Mo3Se5Te (Cm) by PET-OMAD-S+D3(BJ) (machine-learned potential) => formation enthalpy -0.6 eV per atom
InGaAlN3 (P3m1), neutral N vacancy (next to 3 Ga and 1 In), 24-atom cell, from the pure elements by DFT (PBEsol) => energy of formation 2.8 eV
wurtzite indium(III) phosphide by SCAN => calculated largest gap near E_F 0.844 eV, calculated electronic gap between occupied and empty levels 0.844 eV [lab value: InP (P63mc): band gap = 1.42 eV (nanostructure, 300 K, photoluminescence)]
actinium nitride(101̄0) surface (P6₃mc, hexagonal), 11.0 Å slab by DFT (r2SCAN) => E_vac − E_CBM 1.6 eV
Ag2 Au1(101̄1) surface (P3̄m1, trigonal), 9.6 Å slab by DFT (PBE) => mean nearest-neighbor separation 2.896 Å, slab thickness between the outermost nuclei 7.202 Å, minimum nearest-neighbour distance 2.867 Å
demicheleite-(Cl) (bismuth sulfide chloride) by hybrid DFT (HSE06) => calculated energy band gap 2.5 eV [lab value: band gap = 1.89 eV (experimental value quoted from Springer Materials)]
As3 Cs6 Sc1 Se3 Y2 (P6̄2m, hexagonal) by DFT (PBEsol) => formation energy referenced to the P6̄m2 phases of Cs₂YAsSe and Cs₂ScAsSe -2.050 meV atom⁻¹
Cd1 Hf4 Pt1(100) surface (C2/m, monoclinic), 16.9 Å slab by DFT (r2SCAN) (remark: doubtful: it includes the strain energy of another functional's geometry) => surface formation energy 2.8 J m-2
C1 N3 Ta2 W2 (P3m1, trigonal) by MACE-MPA-0 (machine-learned potential) (remark: without LO-TO splitting) => top zone-centre optical mode 504 cm-1
sodium bismuth sulfide(112̄0) surface (R3̄m, rhombohedral), 4.0 Å slab by DFT (r2SCAN) => ionisation energy 5.1 eV
Mg4CdSe5 (Cm), neutral Se vacancy (site 1 of 5), 30-atom cell by DFT (PBE) => calculated largest gap near E_F 1.535 eV, calculated electronic gap between occupied and empty levels 1.535 eV
Ga1 In1 Sb2 (P3m1, trigonal) by PBEsol+D3 => atomic volume 32 Å³/atom
Bi2 Li2 S1 Se3(100) surface (Imm2, orthorhombic), 5.6 Å slab by PBE0@PBE => ionisation energy 5.6 eV
Mo2 Si6 W1 (C222, orthorhombic), tantalum atom occupying a tungsten lattice site, 1-in-4 replacement by DFT (r2SCAN) => cell parameter a 4.610 Å, lattice parameter b 7.972 Å, lattice constant c 6.571 Å, ⟨d⟩ from the doped site to its 10 NNs 2.632 Å, relative variation of the volume per atom 0.633 %
zirconium oxide(100) surface (Pca2₁, orthorhombic), 8.0 Å slab by DFT (LDA) (remark: doubtful) => calculated direct band gap 3.492 eV [lab value: bulk ZrO2 (monoclinic, P21/c): smallest direct gap = 5.3 eV (electron energy loss spectroscopy)]
Co2 Ni9 Pt1 (P4/mmm, tetragonal), copper atom occupying a nickel lattice site (site 4 of 4), with 11.1% copper by LAK => density of states N(E) averaged over approximately E_F ± 0.4 eV 0.896 states/eV per atom, degree of spin polarisation around E_F -68.68 %, total spin moment m_s of the cell 10.6 μ_B, largest atomic spin magnetic moment 2.117 μ_B
HgZnSe2 (P3m1) by hybrid DFT (HSE06) => calculated energy band gap 0.8 eV
Cd1 S2 Zn1(112̄0) surface (R3m, rhombohedral), 5.9 Å slab by PW91 => E_vac − E_CBM 3.7 eV
Mo1 Nb1(010) surface (Cmmm, orthorhombic), 4.5 Å slab by DFT (PBEsol) => mean nearest-neighbor separation 2.642 Å, slab thickness between the outermost nuclei 2.282 Å, minimum nearest-neighbour distance 2.529 Å
Mo3 N2 W1(100) surface (Imm2, orthorhombic), 6.3 Å slab by DFT (PBEsol) => mean nearest-neighbor separation 2.060 Å, slab thickness between the outermost nuclei 4.458 Å, minimum nearest-neighbour distance 1.981 Å
cubic diamond (carbon), (110)-oriented surface, film thickness: 13.8 Å, termination: H by HSE06@PBE => E_vac − E_CBM 0.8 eV
zinc(II) oxide(110) surface (P4₂/mnm, tetragonal), 9.8 Å slab by HSE06@PBE => calculated energy band gap 2.8 eV [lab value: bulk ZnO (phase not stated): band gap = 3.37 eV (bulk literature value)]
cadmium germanium nitride (P3m1, trigonal), ε_biaxial = +1%, strain plane (0001) in the ordered-cell basis by DFT (PBE) => cell parameter a 3.360 Å, lattice constant c 5.815 Å
Si1 Sn3 (P4̄m2, tetragonal) by DFT (PBEsol) => G_VRH 27.03 GPa, polycrystalline Young's modulus (Hill) 68.67 GPa, mixing enthalpy (reference states: Si and Sn, both in space group Fd3̄m) 103.0 meV atom⁻¹